First-principles data

LDA predicts that tetragonal MoNb in P4/mmm has an average volume per atom of 16.4 Å³/atom. LDA gives monoclinic NbV3S8 in C2/m (remark: doubtful: it includes the strain energy of another functional's geometry) a ΔHf of -1.01 eV atom⁻¹. PBEsol gives TiO2 in Pca21 (on the lattice of ZrO2) an avg. NN distance rNN of 1.862 angstrom and a mean Ti-site bond distance (CN = 7) of 2.143 angstrom. r2SCAN+rVV10 gives a sheet of CeTe3 (-1% biaxial strain in its plane) (remark: doubtful) a net magnetization of 0.20 μB/atom. LDA gives hexagonal MoVP2I2 in P-6m2 (at 1.5 GPa) (remark: doubtful) an average volume per atom of 20.4 Å³/atom. MACE-MPA-0 (machine-learned potential) gives tetragonal PbSnHf2O6 in P4/mmm a VRH shear modulus G of 77.33 GPa, a Young's modulus E in the Hill approximation of 201.6 GPa, a C11 of 319.3 GPa, a C12 of 95.77 GPa, a C13 of 97.03 GPa and a C33 of 319.9 GPa. PBEsol predicts that monoclinic Sn5ZnSSe5 in Pm has a computed lowest direct bandgap of 1.031 eV. PBE predicts that monoclinic Au4N3Br2Cl in C2 (+3% uniaxial strain along [100]) has an average volume per atom of 21.0 Å³/atom. PBEsol gives tetragonal ordered Si0.5Sn0.5 in I-4m2 (at 2 GPa) an average volume per atom of 20.4 Å³/atom. PBEsol gives monoclinic Ga6P4SbAs in Pm (-3.6% biaxial strain in the (001) plane, other dimensions held) a computed lowest direct bandgap of 0.261 eV. r2SCAN gives rhombohedral ordered ZnSn0.5Ge0.5O3 in R3 (+0.75% biaxial strain in the (0001) plane) a computed lowest direct bandgap of 2.547 eV. PW91 predicts that ZrSi2-type HfGe2 (+1.5% shear strain between [010] and [001]) has a DOS within ~0.2 eV of EF of 0.245 states/eV per atom. HSE06@PBE gives monoclinic ordered W0.75Mo0.25SSe in Pm (-1.5% uniaxial strain along [010]) a computed energy gap of 1.22 eV. PBE predicts that tetragonal WGe2 in I4/mmm (remark: doubtful: it includes the strain energy of another functional's geometry) has a ΔHf of 0.16 eV atom⁻¹. LAK gives rhombohedral HfSi4CGe4 in R3m a DOS within ~0.2 eV of EF of 0.393 states/eV per atom. r2SCAN+rVV10 predicts that trigonal ordered HfS1.5Se0.5 in P3m1 has a computed energy gap of 0.82 eV. MACE-MPA-0 (machine-learned potential) predicts that tetragonal NdAu2Sn2 in I4/mmm (remark: without LO-TO splitting) has a highest optical phonon frequency at Γ of 202 1/cm. LDA gives rhombohedral MgMnS2 in R3m (remark: not the ground state) a conduction-band effective mass of 2.33 m0. revPBE gives AgSn in Pmmn a computed energy gap of 0.00 eV. PBEsol gives orthorhombic Hf2TiNb2N5 in Immm (+1.5% biaxial strain in the (010) plane) a DOS within ~0.2 eV of EF of 0.438 states/eV per atom, an E_strain of 10.35 meV atom⁻¹ and a mean in-plane stress σ∥ (positive = tensile) of 10.15 GPa. GFN1-xTB (tight binding) gives orthorhombic ordered In0.25Al0.75P0.5As0.5 in Pmm2 (+1.5% biaxial strain in the (010) plane) an average volume per atom of 23.1 Å³/atom. PBEsol gives orthorhombic Nb2Mo5 in Fmmm (-1% uniaxial strain along [100]) a lattice parameter a of 3.132 angstrom, a lattice parameter b of 4.510 angstrom, a c-axis length of 31.34 angstrom, a density ρ of 9.988 g/cm3, an avg. NN distance rNN of 2.698 angstrom and a shortest Mo nearest-neighbour distance of 2.672 angstrom. PBEsol predicts that orthorhombic Li2S in Pnma has a density ρ of 1.813 g/cm3, an avg. NN distance rNN of 2.411 angstrom, a lattice parameter a of 6.229 angstrom, a lattice parameter b of 3.764 angstrom, a c-axis length of 7.178 angstrom and an average Li-site bond length (first coordination sphere) of 2.462 angstrom. As measured, Li2S (Fm-3m) has a density of 1.66 g/cm³ (given as specific gravity). r2SCAN+rVV10 predicts that rhombohedral Pb3HgTe4 in R3m (remark: doubtful: it includes the strain energy of another functional's geometry) has a ΔHf of -0.20 eV atom⁻¹. optB88-vdW predicts that 2H-WSe2 in P63/mmc (-1% biaxial strain in the (0001) plane) has an average volume per atom of 21.0 Å³/atom. As measured, unstrained WSe2 (P63/mmc) has a volume of 20.15 Å³/atom (diffraction). PBE+D3 predicts that rhombohedral ordered InGa0.5Al0.5O3 in R3 has an average volume per atom of 11.0 Å³/atom. r2SCAN predicts that cubic MgAg2Au in Fm-3m has a ΔHf of -0.21 eV atom⁻¹. PBE+D3(BJ) predicts that AlSbO4 in P3221 has a ΔHf of -1.70 eV atom⁻¹. PBE gives α-MoSi2 in I4/mmm an average volume per atom of 13.6 Å³/atom. Experimentally, it has a volume of 13.42 Å³/atom (diffraction). rSCAN gives zinc blende AlP (on the lattice of GaP) a harmonic mean of the directional hole effective masses of 0.361 m0. PBE predicts that trigonal ordered Cd0.5Mg0.5S0.5Se0.5 in P3m1 has an average volume per atom of 26.3 Å³/atom. PBE+U predicts that orthorhombic PtCr2O4 in Imma has a largest atomic spin magnetic moment of 3.710 μB.